With PBEsol, we obtain for ZnHg2CdTe4 (No. 82) an a-axis length of 6.388 Å and a cell length c of 12.78 Å.

Calculations on zinc germanium diarsenide (No. 160) with PBEsol yield an a-axis length of 4.013 Å and a cell length c of 19.43 Å.

With PBEsol, we obtain for W2MoSi6 (C222) an a-axis length of 4.579 Å, a b-axis lattice constant of 7.939 Å and a cell length c of 6.601 Å.

With r2SCAN+D3(BJ), we obtain for PtPBr (No. 156) an a-axis length of 3.490 Å and a cell length c of 6.206 Å.

Calculations on the point defect Pb_Al (next to 3 P and 1 Sb) in Al2PSb (No. 25) (1 out of 12) with PBEsol yield an a-axis length of 4.177 Å, a b-axis lattice constant of 12.51 Å, a cell length c of 5.802 Å, a mean dopant-site bond length (CN = 4) of 2.763 Å and a ΔV_atom/V_atom of 3.125 %.

With PBE+D3(BJ), we obtain for the point defect Sb_Se (site 1 of 2) in HfSeS (No. 8) (16.7% Sb doping) an a-axis length of 6.368 Å, a b-axis lattice constant of 11.00 Å, a cell length c of 5.910 Å, a mean dopant-site bond length (CN = 3) of 2.879 Å and a ΔV_atom/V_atom of -0.421 %.

Calculations on Co5Ru2Ge2Si2 (No. 156) with PBEsol yield an a-axis length of 3.932 Å and a cell length c of 10.13 Å.

With PBE, we obtain for the point defect Ga_Ge in platinum digermanide (No. 58) (+1% equibiaxial strain parallel to (100), Ga doping level 25%) an a-axis length of 5.822 Å, a b-axis lattice constant of 6.344 Å, a cell length c of 3.009 Å, a mean dopant-site bond length (CN = 4) of 2.593 Å and a ΔV_atom/V_atom of 0.918 %.

With PBE, we obtain for the point defect O_N (site 1 of 2) in beta-trisilicon tetranitride (1 out of 24) an a-axis length of 7.669 Å, a cell length c of 2.942 Å, a mean dopant-site bond length (CN = 3) of 1.821 Å and a ΔV_atom/V_atom of 0.694 %.

With PBE, we obtain for niobium hemicarbide (No. 164) an a-axis length of 3.135 Å, a cell length c of 4.986 Å, a calculated density of 7.738 g cm⁻³, a mean distance to the closest neighbouring atom of 2.197 Å and a shortest interatomic contact of 2.197 Å. Experimentally, it has a = 3.122, c = 4.964 Å (Mo2C type) and a density of 7.85 g/cm³ (Mo2C type, x-ray).

With rev-vdW-DF2, we obtain for PtHfS2Te2 (No. 6) an a-axis length of 6.189 Å, a b-axis lattice constant of 3.761 Å, a cell length c of 6.190 Å, a calculated density of 7.985 g cm⁻³, a mean distance to the closest neighbouring atom of 2.552 Å and a lattice angle β of the conventional cell of 90.63 degrees.

With PBEsol, we obtain for the point defect As_S in cadmium monosulfide (No. 44) (+0.75% equibiaxial strain parallel to (110), As doping level 6.25%) an a-axis length of 4.111 Å, a b-axis lattice constant of 4.155 Å, a cell length c of 5.877 Å, a mean dopant-site bond length (CN = 4) of 2.571 Å and a ΔV_atom/V_atom of 0.383 %.

With PBE, we obtain for zinc blende indium monophosphide (No. 216) an a-axis length of 5.947 Å, a calculated density of 4.605 g cm⁻³, a mean distance to the closest neighbouring atom of 2.575 Å and a shortest interatomic contact of 2.575 Å. In experiments on it, a = 5.86 Å (single crystal, 300 K) and the density is 4.787 g/cm³ (300 K).

Calculations on laitakarite (Bi4Se3) with PBE+D3(BJ) yield an a-axis length of 4.279 Å and a cell length c of 39.40 Å. Measurements on it find a = 4.27, c = 40 Å (diffraction).

Calculations on Al4Ni3 (No. 12) with PBEsol yield an a-axis length of 11.29 Å, a b-axis lattice constant of 3.841 Å, a cell length c of 4.753 Å, a calculated density of 4.804 g cm⁻³, a mean distance to the closest neighbouring atom of 2.393 Å and a lattice angle β of the conventional cell of 107.8 degrees.

With PBE, we obtain for the point defect Ni_Co in CoAgCaAs2 (No. 119) (1 out of 6) an a-axis length of 4.190 Å, a cell length c of 10.91 Å, a mean dopant-site bond length (CN = 4) of 2.560 Å and a ΔV_atom/V_atom of 0.045 %.

With PBE+D3(BJ), we obtain for the point defect Cd_Ga (next to 1 Ga and 3 S) in Ga2SeS (No. 160) (25% Cd doping) an a-axis length of 3.787 Å, a cell length c of 22.86 Å, a mean dopant-site bond length (CN = 4) of 2.508 Å and a ΔV_atom/V_atom of 3.245 %.

Calculations on Cd substituting for Al (site 2 of 6) in Al3PAs2 (Cm) (1 in 18) with r²SCAN yield an a-axis length of 17.37 Å, a b-axis lattice constant of 3.977 Å, a cell length c of 7.950 Å, a mean dopant-site bond length (CN = 4) of 2.575 Å and a ΔV_atom/V_atom of 1.150 %.

With PBE, we obtain for B substituting for Si (site 2 of 2) in GeSi5N8 (I-4) (1 in 20) an a-axis length of 6.516 Å, a cell length c of 6.555 Å, a mean dopant-site bond length (CN = 4) of 1.645 Å and a ΔV_atom/V_atom of -1.191 %.

With PBEsol, we obtain for the point defect Sb_S in ZnGeCS (No. 24) (1 out of 8) an a-axis length of 4.867 Å, a b-axis lattice constant of 4.995 Å, a cell length c of 10.38 Å, a mean dopant-site bond length (CN = 4) of 2.557 Å and a ΔV_atom/V_atom of 2.456 %.

Calculations on the point defect Sb_Zn (site 1 of 3) in Zn3CdSe3Te (No. 8) (8.33% Sb doping) with PBEsol yield an a-axis length of 15.75 Å, a b-axis lattice constant of 4.116 Å, a cell length c of 7.168 Å, a mean dopant-site bond length (CN = 4) of 2.831 Å and a ΔV_atom/V_atom of 1.414 %.

Calculations on geikielite (MgTiO3) (R-3) with PBEsol yield an a-axis length of 5.052 Å, a cell length c of 13.87 Å, a calculated density of 3.906 g cm⁻³, a mean distance to the closest neighbouring atom of 1.900 Å and a shortest interatomic contact of 1.863 Å. In experiments on it, a = 5.054, c = 13.898 Å (geikielite, ilmenite type, 299 K, X-ray diffraction) and the density is 3.896 g/cm³ (geikielite, ilmenite type, 299 K, X-ray diffraction).

Calculations on the point defect Zr_Nb in A15 niobium-three-tin (8.33% Zr doping) with r²SCAN yield an a-axis length of 5.330 Å, a mean dopant-site bond length (CN = 14) of 3.125 Å and a ΔV_atom/V_atom of 1.572 %.

With PBEsol, we obtain for zirconium titanate (No. 119) an a-axis length of 3.887 Å, a cell length c of 10.15 Å, a calculated density of 4.400 g cm⁻³, a mean distance to the closest neighbouring atom of 1.980 Å and an avg. distance from Zr to its 6 NNs of 2.074 Å. As measured, ZrTiO4 (orthorhombic, Pbcn) has a density of 5.15 g/cm³ (theoretical density from unit cell).